First-principles data

- tetragonal ZrSiO (P4/nmm): PBEsol DOS near E_F (about ±0.2 eV) 0.206 states/eV per atom, Hill-averaged shear modulus G_H 121.4 GPa, Young's modulus (Voigt–Reuss–Hill average) 299.2 GPa, C11 336.9 GPa, C12 115.0 GPa, C13 86.40 GPa
- orthorhombic HfRuNbN3 (Imm2), under an applied pressure of 16 GPa: MS2 DOS near E_F (about ±0.2 eV) 0.279 states/eV per atom
- CrSi (P213), +0.5% uniaxial strain along [111]: PBEsol DOS near E_F (about ±0.2 eV) 1.057 states/eV per atom, strain energy per atom 0.285 meV per atom, uniaxial normal stress (compression negative) 1.637 GPa
- tetragonal Bi (P4/nmm), under an applied pressure of 1.5 GPa: PBE DOS near E_F (about ±0.2 eV) 0.575 states/eV per atom, avg. Fermi velocity v_F 13.25 10⁵ m/s
- CoPd (R-3m), +0.75% biaxial strain in the (10-10) plane: PBE DOS near E_F (about ±0.2 eV) 1.190 states/eV per atom, avg. Fermi velocity v_F 3.344 10⁵ m/s, electron spin polarization in an energy window around E_F -75.86 %, maximum local spin moment 1.940 μB, strain energy per atom 1.478 meV per atom, half-trace of the in-plane stress tensor (compression negative) 2.250 GPa [lab value: unstrained CoPd (phase not stated): ordered moment = 2 μB (for Co, neutron diffraction)]
- Mo2SeTe3, freestanding sheet, strained +1.5% along both in-plane axes: rSCAN DOS near E_F (about ±0.2 eV) 0.275 states/eV per atom
- orthorhombic VSnO4 (Cmmm), shear strain of +2.4% between the [100] and [001] directions: AM05 DOS near E_F (about ±0.2 eV) 0.387 states/eV per atom, electron spin polarization in an energy window around E_F 99.78 %, maximum local spin moment 0.999 μB, strain energy per atom 2.596 meV per atom, τ 3.109 GPa
- MgCu2-type ZrV2, under biaxial strain of -2.4% in the (001) plane: AM05 DOS near E_F (about ±0.2 eV) 1.839 states/eV per atom, strain energy per atom 4.800 meV per atom, half-trace of the in-plane stress tensor (compression negative) -2.169 GPa
- BiFeO3 (Pm-3m): PBE DOS near E_F (about ±0.2 eV) 0.528 states/eV per atom, electron spin polarization in an energy window around E_F -59.58 %, maximum local spin moment 2.626 μB [lab value: BiFeO3 (rhombohedrally distorted perovskite, R3c): ordered moment = 4.11 μB (single crystal, for Fe)]
- MnP-type NiSi: optB88-vdW DOS near E_F (about ±0.2 eV) 0.264 states/eV per atom
- trigonal Ag2InSn (P3m1), under biaxial strain of +2% in the (0001) plane, other dimensions fixed: r2SCAN (remark: doubtful) DOS near E_F (about ±0.2 eV) 0.326 states/eV per atom
- orthorhombic In7Ga (Cmmm), uniaxial strain ε = +1.5% along [100]: PBEsol DOS near E_F (about ±0.2 eV) 0.461 states/eV per atom
- PtCoNi6 (P4/mmm): r2SCAN DOS near E_F (about ±0.2 eV) 1.065 states/eV per atom, electron spin polarization in an energy window around E_F -69.22 %, maximum local spin moment 2.071 μB
- cubic Y2IrNi (Fm-3m): PBE DOS near E_F (about ±0.2 eV) 0.549 states/eV per atom, avg. Fermi velocity v_F 5.912 10⁵ m/s
- orthorhombic Co4InAlB4 (Cmmm): r2SCAN DOS near E_F (about ±0.2 eV) 0.535 states/eV per atom
- orthorhombic InAuO (Cmme), under an applied pressure of 9 GPa: rSCAN DOS near E_F (about ±0.2 eV) 0.113 states/eV per atom
- In3Ga2AsSb4 (R3m), -1.6% biaxial strain in the (0001) plane: vdW-DF-cx DOS near E_F (about ±0.2 eV) 0.069 states/eV per atom, strain energy per atom 4.685 meV per atom, half-trace of the in-plane stress tensor (compression negative) -1.496 GPa
- trigonal NiMo2 (P-3m1): PBEsol DOS near E_F (about ±0.2 eV) 1.056 states/eV per atom, direction-averaged ω_p 6.724 eV, ω_p (basal plane) 7.667 eV, unscreened plasma frequency along c 4.248 eV, orientation-averaged ρλ product 6.041 10⁻¹⁶ Ω m², in-plane ρ_0 × λ (⊥ c) 4.815 10⁻¹⁶ Ω m²
- hexagonal ZrSeTe (P-6m2): r2SCAN+rVV10 (remark: doubtful) DOS near E_F (about ±0.2 eV) 0.308 states/eV per atom
- rock-salt ZrN (Fm-3m), +2.4% biaxial strain in the (001) plane: rSCAN DOS near E_F (about ±0.2 eV) 0.334 states/eV per atom, avg. Fermi velocity v_F 10.05 10⁵ m/s, strain energy per atom 24.03 meV per atom, half-trace of the in-plane stress tensor (compression negative) 12.85 GPa
- Ru2N (R-3m), +1.8% shear strain between [0001] and [1-100]: PBEsol DOS near E_F (about ±0.2 eV) 1.062 states/eV per atom, avg. Fermi velocity v_F 4.328 10⁵ m/s
- tetragonal Ni3Al5 (P4/mmm), under biaxial strain of +2% in the (001) plane, other dimensions fixed: PBEsol (remark: doubtful: the k-mesh, or the interpolation on it, may be too coarse) DOS near E_F (about ±0.2 eV) 0.319 states/eV per atom
- tetragonal WSi2 (I4/mmm), +2.4% uniaxial strain along [110], other dimensions held: PBEsol DOS near E_F (about ±0.2 eV) 0.086 states/eV per atom, strain energy per atom 11.20 meV per atom, uniaxial normal stress (compression negative) 10.87 GPa
- rock-salt NbC (Fm-3m): LDA (VWN) DOS near E_F (about ±0.2 eV) 0.372 states/eV per atom, avg. Fermi velocity v_F 7.993 10⁵ m/s
- orthorhombic FePtNi (Imm2): PBE+rVV10L DOS near E_F (about ±0.2 eV) 0.827 states/eV per atom, avg. Fermi velocity v_F 3.406 10⁵ m/s, electron spin polarization in an energy window around E_F -48.26 %, maximum local spin moment 2.909 μB
- rhombohedral MnSbO3 (R3m), under biaxial strain of -3% in the (0001) plane, other dimensions fixed: RPBE (remark: doubtful) DOS near E_F (about ±0.2 eV) 0.128 states/eV per atom, electron spin polarization in an energy window around E_F 99.16 %
- orthorhombic WMoN2 (Pmm2), uniaxial strain ε = +0.75% along [010]: r2SCAN+rVV10 DOS near E_F (about ±0.2 eV) 0.505 states/eV per atom, avg. Fermi velocity v_F 5.525 10⁵ m/s, strain energy per atom 1.113 meV per atom, uniaxial normal stress (compression negative) 4.628 GPa
- cubic TaCo2 (Fd-3m), under biaxial strain of +1% in the (111) plane: PBEsol DOS near E_F (about ±0.2 eV) 1.366 states/eV per atom, electron spin polarization in an energy window around E_F -21.53 %, maximum local spin moment 0.431 μB, strain energy per atom 3.315 meV per atom
- Sc3BTl (Pm-3m): PBEsol DOS near E_F (about ±0.2 eV) 0.869 states/eV per atom
- trigonal TiSi4C4Sn (P3m1): r2SCAN DOS near E_F (about ±0.2 eV) 0.258 states/eV per atom
- rhombohedral PbSiGe2 (R3m): LAK DOS near E_F (about ±0.2 eV) 0.089 states/eV per atom
- SrMnO3 (Pm-3m), on the lattice of SrVO3: PBEsol (remark: doubtful) DOS near E_F (about ±0.2 eV) 0.303 states/eV per atom, electron spin polarization in an energy window around E_F 95.86 %